Computed values

## trigonal Al1 C1 Hf3 N1 (space group P-3m1), neutral hafnium self-interstitial, supercell of 48 atoms
HSE06 results
D(E) averaged from about 0.4 eV below to about 0.4 eV above EF: 0.277 states/eV per atom

## hexagonal N2 P1 Sb1 Ti4 (space group P-6m2), carbon dopant on a phosphorus site, site fraction 1/4
r²SCAN results
substitution energy: 2.2 eV

## orthorhombic Au2 Hf1 Pd1 (space group Pmmn), neutral gold monovacancy, 32-atom host supercell, chemical potentials taken from the elemental phases
optPBE-vdW results
remark: doubtful: it includes the strain energy of another functional's geometry
formation energy: 1.4 eV

## tetragonal Co3 Mo1 Ti4 (space group P4/mmm)
rMS-RPBEl results
D(E) averaged from about 0.4 eV below to about 0.4 eV above EF: 0.973 states/eV per atom

## clinopyroxene MgGeO3 (space group C2/c), Pb substituting for Mg (site 1 of 2), 12.5% Pb
HSE06 results
calculated width of the largest electronic gap close to EF: 3.191 eV
calculated HOMO-LUMO gap: 3.191 eV
expt.: undoped MgGeO3 (Pbca): optical gap 5.68 eV (polycrystal, 295 K, diffuse reflectance)

## monoclinic Ag5 Pt7 (space group P2/m), (100)-oriented surface, film 5.9 angstroms in thickness
PBEsol results
workfunction: 5.3 eV

## orthorhombic Al2 As3 Ga5 Sb4 (space group Imm2), neutral gallium-on-antimony antisite defect (next to 2 Al and 2 Ga), 28-atom host supercell, chemical potentials taken from the elemental phases
r2SCAN+D4+SOC results
remark: doubtful: it includes the strain energy of another functional's geometry
formation energy: 1.6 eV

## 3R-copper aluminum oxide, tantalum dopant on a copper site, x_Ta = 11.1%
r²SCAN results
total magnetization of the cell: 2 μ_B